We ran PW91 on Pd4Ni3 in R-3m (spins ferromagnetic) and found that its mean density of states in a window of roughly ±0.4 eV centred on EF is 1.413 states/eV per atom, its DOS spin polarization near EF is -57.90 % and its highest spin moment of any atom is 0.897 μ_B. We ran PBE on PbGeSi14 in P-42m (+1.6% uniaxial strain along [001]) and found that its strain-induced change in total energy is 1.867 meV per atom and its σ_uniaxial (tensile > 0) is 1.743 GPa. When Zr4CN3 in R-3m (under biaxial strain of +1.2% in the (0001) plane) is calculated with PW91, the mean density of states in a window of roughly ±0.2 eV centred on EF is 0.299 states/eV per atom. We ran r²SCAN on the tantalum niobium carbide Ta3Nb2C5 in C2/m ([010] axis strained uniaxially by +2%) and found that its longest C–X distance (X = first-shell neighbor) is 2.276 Å and its ⟨ε⊥⟩ is -0.459 %. We ran rev-vdW-DF2 on Ge2SiC in P-6m2 (external pressure of 6 GPa) and found that its unit cell dimension a is 3.744 Å, its length of lattice vector c is 5.433 Å, its ρ is 4.666 g/cm^3, its average distance from each atom to its closest neighbor is 2.162 Å, its minimum first-shell coordination distance d_min of Ge is 2.162 Å and its longest Ge–X distance (X = first-shell neighbor) is 2.162 Å. We ran PBE+D3(BJ) on a sheet of GeSnI4 (+1.5% biaxial strain in its plane) and found that its E_vac − E_CBM is 4.11 eV. We ran PBEsol on a 2D sheet of ScAsSe2Te (at the lattice parameters of ScSbSe2Te) and found that its lowest q = 0 optical phonon frequency ν_opt (minus sign if imaginary) is 46.67 cm⁻¹. When the In-Ga-Bi compound InGa2Bi3 in P3m1 is calculated with MS2 (remark: doubtful: it includes the strain energy of another functional's geometry), the enthalpy of formation is 0.07 eV atom⁻¹. Experiment gives GeO2 (P42/mnm) a volume of 9.26 Å³/atom (diffraction). We ran PET-OMAD-S (machine-learned potential) on rutile GeO2 and found that its mean atomic volume is 9.4 Å3/atom. When the silver cadmium oxide AgCdO2 in R-3m is calculated with PBEsol, the ρ is 8.309 g/cm^3, the average distance from each atom to its closest neighbor is 2.316 Å, the unit cell dimension a is 3.297 Å, the length of lattice vector c is 16.06 Å and the mean distance d_avg of the 6 nearest atoms from the Ag site is 2.350 Å. We ran PBEsol on the Pd-Au compound PdAu in Imma and found that its enthalpy of formation is -0.06 eV atom⁻¹. In experiments on unstrained Si3N4 (α, P31c), a = 7.758, c = 5.623 Å (single crystal) and the density is 3.18 g/cm³ (ceramic, sintered). We ran LDA on alpha-Si3N4 (under biaxial strain of +0.8% in the (0001) plane) and found that its unit cell dimension a is 7.800 Å, its length of lattice vector c is 5.582 Å, its ρ is 3.168 g/cm^3, its average distance from each atom to its closest neighbor is 1.729 Å, its minimum first-shell coordination distance d_min of Si is 1.722 Å and its longest Si–X distance (X = first-shell neighbor) is 1.749 Å.